Calculated properties

| crystal | space group | case | theory | remark | calculated band gap [eV] | experiment |
|---|---|---|---|---|---|---|
| Ni6SbSe2 | I4mm, No. 107 | - | PBE | - | 0.00 | - |
| zircon-type ScPO4 | I41/amd | - | r2SCAN | - | 5.31 | optical gap 7.5 eV (powder, exciton peak in VUV luminescence excitation spectrum) |
| GaBPSb | P3m1, No. 156 | (10-10) plane strained biaxially by -1.6% | HSE06@PBE | - | 0.96 | - |
| ordered In0.75Al0.25N | P3m1, No. 156 | using the Ga3AlN4 cell parameters | HSE06 | - | 1.94 | - |
| 4H-germanium | P63/mmc, No. 194 | (0001) in-plane biaxial strain of +2%, no out-of-plane cell relaxation | HSE06 | doubtful: the step to a band edge, which was taken from another method's bands, may not hold here | 0.00 | - |
| calomel (mercury(I) chloride) | - | - | GLLB-SC | - | 3.65 | band gap 3.5 eV |
| Sc2S2Se | I-4m2, No. 119 | pressure: 3 GPa | GW (G0W0@PBE) | doubtful: the step to a band edge, which was taken from another method's bands, may not hold here | 1.40 | - |
| MoWCO | P3m1 | - | PBEsol | - | 0.00 | - |
| ordered Si0.625Ge0.375 | P-43m, No. 215 | - | HSE06 | - | 1.06 | - |
| SnZr3Ba4O12 | P4/mmm, No. 123 | (001) plane strained biaxially by +2% | r2SCAN | - | 3.28 | - |
| Sn3ZnO4 | P4mm, No. 99 | pressure: 1.5 GPa | revTPSS | doubtful: the gap is so narrow that the bands may be crossed or inverted | 0.06 | - |
| Sc3C2I | P-3m1, No. 164 | - | r2SCAN | - | 0.65 | - |